First-principles data

With rSCAN, we obtain for NiCu3 in #25 a DOS near EF (about ±0.2 eV) of 0.506 states/eV per atom. Calculations on Li2TiF6 in P42/mnm (-1.5% uniaxial strain along [100]) with r2SCAN (remark: without LO-TO splitting) yield an ω_max(Γ) of 711 1/cm. With PET-OMat-S (machine-learned potential), we obtain for Ta3Ir2Co6Al in #8 (external pressure of 3 GPa) an atomic volume of 13.2 Å³ per atom. Calculations on ZrW2N3 in #164 with PET-OMAD-S (machine-learned potential) yield a C44 of 162.8 GPa. Calculations on ordered GaP0.5As0.5 in #46 with MACE-MPA-0 (machine-learned potential) yield an E − E(P-4m2 ordering) of 0.572 meV/atom. Calculations on TiMoN2 in #9 (biaxial ε∥ = -1.5%, (100) plane) with PET-OMat-S (machine-learned potential) yield an E(ε) − E(0) of 7.788 meV/atom and a mean in-plane stress (negative in compression) of -8.574 GPa. Calculations on Ga4TeSeS2 in #156 ([1-100] axis strained uniaxially by -2%) with PET-OMAD-S+D3(BJ) (machine-learned potential) yield an E(ε) − E(0) of 2.374 meV/atom and an applied uniaxial stress (σ > 0 for tension) of -1.725 GPa. With PBE, we obtain for alpha-GaPO4 in P3121 (-1% uniaxial strain along [11-20]) an atomic volume of 13.5 Å³ per atom. In experiments on unstrained GaPO4 (P3121), the volume is 12.60 Å³/atom (173 K, diffraction). Calculations on Ru2Cu in Fm-3m with PBEsol yield a DOS near EF (about ±0.2 eV) of 1.463 states/eV per atom and an average Fermi velocity of 3.571 10⁵ m/s. With PBEsol, we obtain for In4GaAlP6 in Cm (+1.5% uniaxial strain along [100]) an atomic volume of 23.6 Å³ per atom. With PBEsol, we obtain for cobalt monosilicide in #216 a DOS near EF (about ±0.2 eV) of 0.492 states/eV per atom and a relative energy vs. the P213 polymorph of 1120 meV/atom. Calculations on Nb3VO8 in #65 ([001] axis strained uniaxially by +1.2%) with r2SCAN yield a DOS near EF (about ±0.4 eV) of 0.292 states/eV per atom, an electron spin polarization in an energy window around EF of 69.22 %, a maximum spin magnetic moment on a single atom of 2.218 μ_B, an E(ε) − E(0) of 1.281 meV/atom and an applied uniaxial stress (σ > 0 for tension) of 3.138 GPa.